Within revPBE+D3(BJ), Ga4AlP3Sb2 in Cm (remark: doubtful: it includes the strain energy of another functional's geometry) is found to have an enthalpy of formation of -0.22 eV atom⁻¹. tetragonal AgCuIn₄ in I422 was studied in r²SCAN+rVV10, where its N(E) within ~0.4 eV of EF equals 0.336 states/eV per atom. Within PBE+D3(BJ), a sheet of WSTe in P63mc (3 layers) is found to have a cleavage energy of 0.87 J m⁻². The (001) surface of SrSi2 in P4332 (8.1 Å film) was studied in DFT (PBEsol), where its surface energy equals 0.97 J m⁻². V_N⁰ (next to 3 Ge) in hexagonal ordered Ge₁.₅Si₁.₅N₄ in P6̄ (28-atom cell, chemical potentials of the pure elements) was studied in SevenNet-l3i5 (machine-learned potential), where its defect formation energy equals 1.67 eV. Within DFT (r2SCAN), Cu_Sn⁰ in hexagonal Cu₃Sn in P6₃/mmc (supercell size: 24 atoms) is found to have a N(E) within ~0.4 eV of EF of 0.283 states/eV per atom. The (110) surface of β-cristobalite SiO₂ in I4̄2d (10.7 Å thick film) was studied in PET-OMAD-S (machine-learned potential), where its surface energy equals 2.00 J m⁻². When SiO2 (phase not stated) is measured, the mean surface energy is 0.287 J/m². Within hybrid DFT (HSE06), the (112̄0) surface of rhombohedral Be₃ZnS₂Se₂ in R3m (5.4 Å thick film) is found to have an electron affinity of 3.84 eV. Within PBE+D3(BJ), a sheet of BiSbTe3 in R3m (3 layers) (remark: doubtful) is found to have an ionization potential of 4.77 eV. Within DFT (PBEsol), Ga_Mg in cubic Mg in Fm3̄m (1 of 27 replaced) is found to have a substitution energy E_sub of -0.31 eV. Within revPBE, the (001) surface of tetragonal ordered Ge₀.₅Si₀.₅O₂ in P4̄2₁m (16.7 Å thick film) is found to have an electron affinity of 5.18 eV. Within DFT (PBEsol), Zn_Sc (site 5 of 5) in trigonal InSc₅N₅Sb in P3m1 (1 of 15 replaced) is found to have a lattice constant a of 3.504 Å, a length of lattice vector c of 18.27 Å, a mean distance between the dopant and its 4 nearest neighbours of 2.068 Å and a change in cell volume per atom of -0.343 %. Within DFT (PBEsol), a sheet of ZrTiTe3Se is found to have a work function Φ of 5.00 eV. Within AM05, Pb2RuTaO6 in P4/mmm is found to have a magnetization M of 0.09 μ_B/atom. Within DFT (PBEsol), a (001) film of HfO2 (about 8 Å thick) is found to have a lattice constant a of 6.803 Å, a b-axis length of 6.803 Å, an average nearest-neighbor distance ⟨dNN⟩ of 1.993 Å and a thickness between the outermost atoms of 6.401 Å. The (112̄0) surface of rhombohedral TlSbTe₂ in R3̄m (11.2 Å thick film) was studied in DFT (PBE), where its average nearest-neighbor distance ⟨dNN⟩ equals 3.091 Å, its film thickness (nucleus to nucleus) equals 9.115 Å and its min. internuclear distance equals 2.912 Å. MnP-type PtGe in Pnma was studied in DFT (PBEsol), where its V/N equals 16.2 Å³/atom. As measured, it has a volume of 16.14 Å³/atom (diffraction). triclinic In₆Al₅GaP₁₀As₂ in P1 was studied in DFT (PBE), where its enthalpy of formation equals -0.38 eV atom⁻¹. The (010) surface of orthorhombic BaAl₂Si₂ in Pnma (4.3 Å thick film) was studied in DFT (PBE), where its average nearest-neighbor distance ⟨dNN⟩ equals 2.598 Å, its film thickness (nucleus to nucleus) equals 2.578 Å and its min. internuclear distance equals 2.442 Å. Within DFT (LDA), Pt_Co (6-fold site) in cubic Zr₄Co₇Si₆ in Im3̄m (1 of 14 replaced) (remark: doubtful) is found to have a N(E) within ~0.4 eV of EF of 0.439 states/eV per atom. Within DFT (PBE), the (0001) surface of trigonal CO₂ in P3₁21 (7.7 Å thick film) is found to have an electron affinity of 3.98 eV. The (110) surface of L21 LuCu₂In (9.3 Å thick film) was studied in PBE+D3, where its work function Φ equals 3.89 eV. Within DFT (PBE), S substituting for N (site 1 of 2) in β-Si3N4 in P63/m (1 in 16) is found to have a lattice constant a of 7.785 Å, a length of lattice vector c of 2.965 Å, a mean distance between the dopant and its 3 nearest neighbours of 2.158 Å and a change in cell volume per atom of 4.716 %. Within DFT (PBEsol), Sb substituting for Te in HgZnSeTe in P3m1 (1 in 9) is found to have a lattice constant a of 4.252 Å, a length of lattice vector c of 7.202 Å, a mean distance between the dopant and its 4 nearest neighbours of 2.665 Å and a change in cell volume per atom of -0.529 %. The (11-20) surface of CSi3 in R3m (4.9 Å film) was studied in DFT (PBEsol), where its N(E) within ~0.2 eV of EF equals 0.358 states/eV per atom. A (112̄0)-oriented film of Ca₂N (ca. 9 Å thick) was studied in DFT (PBEsol), where its N(E) within ~0.2 eV of EF equals 0.358 states/eV per atom. Within hybrid DFT (HSE06), the (100) surface of theta-Al₂O₃ (11.5 Å thick film) is found to have a calculated energy gap of 6.17 eV. As measured, bulk Al2O3 (θ, C2/m) has a band gap of 7.4 eV. A sheet of 2H-MoTe2 in P63/mmc (3 layers) was studied in rVV10, where its cleavage energy equals 0.47 J m⁻². monoclinic ordered Hf₀.₂₅Zr₀.₂₅Ti₀.₅S₂ in P2 was studied in DFT (PBE), where its V/N equals 21.0 Å³/atom. Within Stillinger-Weber (force field), orthorhombic ordered ZnSe₀.₂Te₀.₈ in Imm2 is found to have a VRH shear modulus G of 24.60 GPa, a Young's modulus (Voigt–Reuss–Hill average) of 65.09 GPa, a Poisson's ratio (Hill) of 0.323, a vL (polycrystal) of 4.102 km s⁻¹, an isotropic aggregate VS of 2.097 km s⁻¹ and a Debye temperature from elastic wave velocities of 232.6 K. Within PET-OMat-S (machine-learned potential), orthorhombic HfZrTiN₃ in Imm2 is found to have an enthalpy of formation of -1.78 eV atom⁻¹. Within DFT (PBE), the (112̄0) surface of hexagonal FeSe (3.8 Å thick film) is found to have a magnetization M of 1.83 μ_B/atom.